DFT results

| Formula | Space group | Case | Theory | Remark | Result | experiment |
|---|---|---|---|---|---|---|
| the aqueous cleavage of the Si-C bond of SiF-CH2 at a corner of the cage Si4(CH2)6, whose other corners bear H (a cluster model of SiC) by OH⁻ | - | 3 further explicit waters, etchant at 1 mol/L, associative path | PBE0-D3(BJ)/SMD//B3LYP-D4 | this method missed its lab check | ΔGRC relative to isolated reactants (T = 25 °C) 34.3 kJ mol⁻¹; Gibbs free energy change at 25 °C from the separated reactants to transition state 1 (Si-O bond-forming step) 87.8 kJ mol⁻¹; ΔG(INT) vs. separated reactants (adduct, 25 °C) 65.1 kJ mol⁻¹; G_rel(TS2) at 25 °C (Si–C bond rupture and H transfer, separated reactants = 0) 124.5 kJ mol⁻¹; ΔG of the product complex vs. separated reactants (25 °C) -67.0 kJ mol⁻¹ | - |
| the aqueous reaction HF + Ti(NH2)3(NHTi(NH2)3) → TiF(NH2)3 + Ti(NH2)4 | - | undissociated molecules at 1 mol/L in pure water, no explicit solvent | DLPNO-CCSD(T)/CBS//B3LYP-D4 plus ωB97M-V/SMD solvation | checked against only a few measurements; the continuum hydrates HF too weakly | Gibbs free energy change for the reaction at 25 °C -54.6 kJ mol⁻¹ | - |
| the reaction CH3CH2CHC* → CH3CHCHC* + H* on Ru(0001) | - | - | harmonic transition-state theory on r2SCAN+rVV10//rev-vdW-DF2 | the same calculation in rev-vdW-DF2 missed its lab check on barriers | log₁₀ of the forward rate constant kf (s⁻¹) at 200 °C 6.5; log₁₀ of the forward rate constant kf (s⁻¹) at 300 °C 7.7; log₁₀ of the forward rate constant kf (s⁻¹) at 400 °C 8.5; log10 of the reverse rate constant in s⁻¹ at 300 °C, per site at unit coverages 4.1 | - |
| a-InGaZnO4 | - | O atom (bonded to 2 In, 1 Ga and 1 Zn; 3.48 Å from the defect) at interstitial H (charge +1; as a hydroxyl; nearest metals Zn at 2.3 Å, Zn at 2.4 Å, Zn at 2.5 Å, In at 2.5 Å and In at 2.7 Å) | r²SCAN | not checked against measurements; a learned potential made the glass; without the cell's charged background, about 0.2 eV higher per unit of positive charge; with the core hole its sign may differ | initial-state ΔBE(O 1s) vs. the O mean in the defect-free film 0.35 eV; initial-state ΔBE(O 1s) vs. the same atom without the defect 0.14 eV | - |
| gaseous OsF4⁺ | - | quartet, cation of: osmium tetrafluoride | B2GP-PLYP-D3(BJ)//ωB97X-D3(BJ) | a ground state's spin is unsure | electronic energy difference E(doublet) − E(quartet) 0.06 eV | - |
| C2_ads → 2 C_ads on TiN(100) (N/Ti-term.) | - | - | r2SCAN+rVV10//rev-vdW-DF2 | not checked against measurements | energy change of the surface reaction, each species adsorbed on its own 1.13 eV | - |
| reaction C2H6* → 2 CH3* on Al-terminated γ-TiAl(110) | - | - | harmonic transition-state theory on optB88-vdW//rev-vdW-DF2 | the same calculation in rev-vdW-DF2 missed its lab check on barriers | log₁₀ of the forward rate constant kf (s⁻¹) at 200 °C -16.9; log₁₀ of the forward rate constant kf (s⁻¹) at 300 °C -11.9; log₁₀ of the forward rate constant kf (s⁻¹) at 400 °C -8.3; log10 of the reverse rate constant in s⁻¹ at 300 °C, per site at unit coverages -8.2; log10 of the reactive sticking coefficient at 300 °C -23.8 | - |
| copper | Fm-3m | under [100] uniaxial tensile stress | r²SCAN | - | elastic modulus E in the small-strain limit 83 GPa | - |
| gaseous TiCl(OH) | - | name: chloro(hydroxo)titanium | ωB97X-D3(BJ) | - | internuclear separation R(Ti–Cl) 2.267 Å; internuclear separation R(Ti–O) 1.813 Å; Cl-Ti-O bond angle 172 deg | - |
| gas-phase reaction B(OiPr)3 + H2O → B(OH)(OiPr)2 + iPrOH | - | - | transition-state theory on ωB97M(2)//PBE0-D3(BJ) | not checked against measurements; the barrier from the reactants' complex may be much higher | log10 of the reaction frequency per molecule (s⁻¹) in 100 Pa of co-reactant at 200 °C -8.4; log10 of the reaction frequency per molecule (s⁻¹) in 100 Pa of co-reactant at 300 °C -6.5; log10 of the reaction frequency per molecule (s⁻¹) in 100 Pa of co-reactant at 400 °C -5.2 | - |
| isolated neutral O–F atom pair | - | most stable electronic state found within the spin-unrestricted approach | scalar-relativistic r2SCAN | - | mean-square total spin ⟨S²⟩ at a distance of 0.3 Å 3.75; mean-square total spin ⟨S²⟩ at a distance of 0.35 Å 3.75; mean-square total spin ⟨S²⟩ at a distance of 0.4 Å 3.75; mean-square total spin ⟨S²⟩ at a distance of 0.45 Å 3.75; mean-square total spin ⟨S²⟩ at a distance of 0.5 Å 3.75; mean-square total spin ⟨S²⟩ at a distance of 0.6 Å 3.75 | - |
| Si-terminated C54 TiSi2(010) with one adsorbed N atom per cell | - | cut with its top layer 0.72 Å above the next (Ti) layer, 163 Å² surface cell, with a the shortest axis and c the longest | r²SCAN | not checked against measurements; the bare face reconstructs in this cell | share of surface-reflected electrons that conserve k∥ 0.53; R_inter (fraction of electrons reflected into another band) 0.42 | - |
| one Ni atom on free-standing monolayer InSe with one Se vacancy in the upper face | - | - | r2SCAN+rVV10 | not checked against measurements | activation energy for penetration of the sheet from its lowest-energy site 2.29 eV | - |
| reaction cyclo[CH(SiH3)CHCHCHCH]* → (Cp)* + SiH3* on Sc/Si-terminated ScSi(010) (axes c < a < b) | - | - | optB88-vdW//rev-vdW-DF2 | the same calculation in rev-vdW-DF2 missed its lab check | transition-state level on the energy profile, with the gas-phase reactant as zero -1.83 eV | - |
| Mo substituting for Ru at the Σ3 (112)[1-10] symmetric tilt grain boundary in CsCl-type RuAl | - | 2.29 solutes per nm² of boundary | r²SCAN | - | nearest-neighbour Mo–Ru spacing (minimum) 2.35 Å; nearest-neighbour Mo–Al spacing (minimum) 2.62 Å; Q_Bader of solute Mo -0.01 e; GB expansion along the plane normal, referenced to the clean GB 0.04 Å | - |
| gaseous ZrMe2⁻ | - | doublet, anion of: dimethylzirconium | ωB97X-D3(BJ) | - | zero-point vibrational energy (ZPVE) 1.767 eV | - |
| SiO2 on Si0.5Ge0.5(001) strained to Si | - | interstitial H (charge -1; 4.5 Å into the amorphous SiO2 from the interface; nearest its centre are H at 0.0 Å, Si at 1.5 Å and O at 2.3 Å) in a stack | PBEsol on HSE06 geometries | atoms' shifts narrowly missed their lab check; one small model of the interface; the alloy is an ordered stand-in | defect-induced Si 2p core-level binding-energy shift without final-state effects, for an individual atom 3.7 Å from the defect centre -0.38 eV; defect-induced Si 2p core-level binding-energy shift without final-state effects, for an individual atom 3.8 Å from the defect centre -0.51 eV | - |
| clean Si(001)-(2×1) surface | - | reaction GeH4(g) → GeH3* + H* (dissociative adsorption; GeH3 goes to the Ge atom and H to the Si atom) at the two atoms of one dimer (bare Si and bare Ge), slab model with a 2.36 nm² lateral cell | RPBE//r2SCAN+rVV10 | r2SCAN+rVV10 missed its lab check on barriers | activation barrier relative to the adsorbed state 0.33 eV; transition-state energy relative to the separated reactants 0.39 eV; Ea,rev 1.82 eV; overall energy barrier (largest rise from any state to a later one) 0.39 eV | - |
| GeO2 | I41/amd | - | G0W0@PBEsol on r2SCAN+rVV10 geometries | not checked against measurements | calculated VBM–CBM gap 5.1 eV | GeO2 (rutile, P42/mnm): band gap = 4.68 eV (10 K, optical absorption) |
| pseudomorphic Pd on bare TiC(100) | - | - | rev-vdW-DF2 | the same calculation in r2SCAN+rVV10 missed its lab check on wetting | layer 1 addition energy per atom, relative to the equilibrium bulk metal (negative: wets) 0.10 eV; energy cost per atom of growing monolayer 2 from strain-free bulk metal 0.01 eV; energy cost per atom of growing monolayer 3 from strain-free bulk metal 0.04 eV; formation energy of the first monolayer per unit area, from the bulk metal and the bare substrate 0.17 J/m^2; adsorption energy per atom of the first monolayer, free-atom reference (positive = exothermic) 3.92 eV | - |
| clean GaN(10-10) | - | reaction Mg(C5H5)2(g) → MgC5H5* + C5H5* (dissociative adsorption; MgC5H5 goes to the N atom and C5H5 to the Ga atom) at two top atoms that surface each other across a trough (bare Ga and bare N), 1.32 nm² cell | r2SCAN+rVV10 | crowded by its periodic images; the saddle covers only a later part of the step | ZPVE correction to the barrier height, referenced to the path's starting point -0.02 eV; change in the transition-state energy on including ZPE, versus separated reactants -0.03 eV | - |
| a-Ga2O3 | - | O atom (bonded to 3 Ga; 3.35 Å from the defect) at interstitial H (charge +1; as a hydroxyl; nearest metals Ga at 2.3 Å, Ga at 2.4 Å, Ga at 2.5 Å, Ga at 2.7 Å and Ga at 3.1 Å) | LAK on r2SCAN geometries | such values missed their lab check; a learned potential made the glass | ¹⁷O quadrupole coupling constant (C_Q) 5.20 MHz | - |
| otherwise clean GaAs(111)A-2×2 | - | reaction H* + H* → H2(g) (recombinative desorption) at two bonded surface atoms (Ga-H and As-H), slab model with a 1.66 nm² lateral cell | ωB97M-V//r2SCAN+rVV10 | not checked against measurements | reaction energy to the separated products -0.07 eV; reaction energy to the adsorbed products, before desorption -0.14 eV; E_des of the gaseous product 0.07 eV | - |
| an extra Al atom in silicon-rich hydrogenated amorphous silicon nitride (SiN:H) with 13% H | - | charge +3, Fermi level at mid-gap, mean over cells' lowest sites | r²SCAN | not checked against measurements; the glass is a bond-switching model | formation energy in the Al-rich limit (bulk Al reference) 3.65 eV; solution energy referenced to the isolated Al atom 0.06 eV | - |